First-principles data

Compound; Symmetry; Theory; Average volume per atom [Å³/atom]; experiment
K2ThAs2O6; R-3m; r2SCANh; 17; -
CdSiSe3; I-42d; r²SCAN; 27; -
MoSiAs2; I-42d; r²SCAN; 22; -
Na2PtAs2; Cmcm; r2SCAN+rVV10; 22; -
Li3IrAs6; R-3c; r2SCAN+D4; 19; -
Pt3CdGa2; P4/mmm; r²SCAN; 16; -
Ca2Rh5B4; Fmmm; r²SCAN; 14; volume 13.54 Å³/atom (diffraction)
HgInTe2Br; Pmn21; r2SCAN+rVV10; 36; -
zinc metaborate (ZnB2O4); C2; r2SCAN+D4; 10; -
BaTc2As2; I4/mmm; r²SCAN; 22; -
Sc2Rh2IrZn; P-3m1; r²SCAN; 15; -
YCdInSn; Pmmm; r²SCAN; 24; -